Computed values

formula; space group; system; method; remark; result; observed
As₂B₄PSb; #25; -; PBE; -; "orientationally averaged effective hole mass (harmonic average) 0.261 m₀; Voigt–Reuss–Hill shear modulus 118.4 GPa; E_VRH 271.0 GPa; Poisson's ratio νH in the Hill approximation 0.145; Vickers hardness HV from an empirical formula 17.88 GPa"; -
CdMgSSe; #160; +2.25% uniaxial strain along [11-20]; PBEsol; -; "orientationally averaged effective hole mass (harmonic average) 0.387 m₀; strain energy Es 1.721 meV/atom; stress along the uniaxial loading direction (positive for tension) 1.007 GPa"; -
BaCaO₆Ti₂; #99; +3% biaxial strain in the (001) plane; PBE; doubtful; "orientationally averaged effective hole mass (harmonic average) 1.495 m₀; strain energy Es 9.646 meV/atom"; -
Al₂As₂Ga₃Sb₃; #44; -; WC; -; orientationally averaged effective hole mass (harmonic average) 0.078 m₀; -
HfS₈Zr₃; #121; at 1.5 GPa; r2SCAN; -; orientationally averaged effective hole mass (harmonic average) 0.504 m₀; -
AlClInP; #160; -; vdW-DF-cx; doubtful; orientationally averaged effective hole mass (harmonic average) 0.407 m₀; -
F₄MnNi; #65; -; PBEsol; doubtful; orientationally averaged effective hole mass (harmonic average) 2.832 m₀; -
AlGaO₆Sc₂; #187; +0.8% uniaxial strain along [0001]; PBE; -; orientationally averaged effective hole mass (harmonic average) 1.184 m₀; -
Al₂As₃Ga; #156; -; revPBE+D3(BJ); -; orientationally averaged effective hole mass (harmonic average) 0.190 m₀; -
orthorhombic germanium monosulfide; -; -; rev-vdW-DF2; -; orientationally averaged effective hole mass (harmonic average) 0.527 m₀; hole mass 1.59 m_e (orthorhombic layered, along b, 77 K, ARPES)
HfGeSi2O8; I-4m2; -; PBE; -; orientationally averaged effective hole mass (harmonic average) 2.053 m₀; -
MoS₂Se₆W₃; #156; +0.8% biaxial strain in the (0001) plane; PBE+D3(BJ); -; "orientationally averaged effective hole mass (harmonic average) 1.038 m₀; strain energy Es 1.745 meV/atom; average in-plane stress (σxx + σyy)/2 (tensile > 0) 1.908 GPa"; -
Hf₂O₈TiZr; #8; -1.5% uniaxial strain along [001]; PBEsol; doubtful; orientationally averaged effective hole mass (harmonic average) 3.362 m₀; -
GeSiO4; C2; +1.5% biaxial strain in the (001) plane, other dimensions held; PBEsol; doubtful; orientationally averaged effective hole mass (harmonic average) 3.173 m₀; -
cubic lanthanum aluminate; #221; +3% uniaxial strain along [110]; PBE+D3; -; "orientationally averaged effective hole mass (harmonic average) 0.922 m₀; strain energy Es 10.12 meV/atom; stress along the uniaxial loading direction (positive for tension) 9.689 GPa"; -
Al₃Ga₂InP₆; #6; -; PBEsol; -; orientationally averaged effective hole mass (harmonic average) 0.307 m₀; -
BiSb₃Te₆; -; 2D sheet, +0.5% biaxial strain in its plane; PBE+D3(BJ); doubtful; orientationally averaged effective hole mass (harmonic average) 0.443 m₀; -
Ge₂HfO₆Sn; #123; -; PBE; doubtful; orientationally averaged effective hole mass (harmonic average) 1.640 m₀; -
CuCoOSe; R3m; -; r2SCAN; -; orientationally averaged effective hole mass (harmonic average) 1.765 m₀; -
Cd3BeS2Se2; P3m1; -; PBE; -; orientationally averaged effective hole mass (harmonic average) 0.382 m₀; -
InGaAlP3; P3m1; +1.5% biaxial strain in the (11-20) plane; PBE+D3(BJ); -; orientationally averaged effective hole mass (harmonic average) 0.267 m₀; -
Bi₂SeTe₂; -; 2D sheet; PBE; -; orientationally averaged effective hole mass (harmonic average) 0.524 m₀; -
GeO₄Sn; #149; -; LAK; -; orientationally averaged effective hole mass (harmonic average) 3.155 m₀; -
Al₃As₂GaSb₂; #35; +1.2% biaxial strain in the (001) plane; LDA; -; "orientationally averaged effective hole mass (harmonic average) 0.145 m₀; strain energy Es 2.259 meV/atom; average in-plane stress (σxx + σyy)/2 (tensile > 0) 1.172 GPa"; -
α-rhodium(III) oxide; -; +1% biaxial strain in the (10-10) plane; revTPSS; -; orientationally averaged effective hole mass (harmonic average) 2.680 m₀; -
arsenic trichloride; #148; at 1 GPa; optB88-vdW; -; orientationally averaged effective hole mass (harmonic average) 2.841 m₀; -
Ba2PdH6; Cmce; -; PBEsol; doubtful; orientationally averaged effective hole mass (harmonic average) 0.506 m₀; -
Mg₅O₆Sn; #8; -; LDA; doubtful; orientationally averaged effective hole mass (harmonic average) 4.029 m₀; -
Se₃TeW₂; -; 2D sheet, +3.2% biaxial strain in its plane; LDA; -; orientationally averaged effective hole mass (harmonic average) 1.783 m₀; -
InO₇ScSi₂; #5; -; LDA; -; orientationally averaged effective hole mass (harmonic average) 2.250 m₀; -
SnSi7C8; P3m1; -; PBE; -; orientationally averaged effective hole mass (harmonic average) 0.621 m₀; -
Al₂CaHfO₆; #44; +1.2% uniaxial strain along [100]; LDA; -; orientationally averaged effective hole mass (harmonic average) 1.194 m₀; -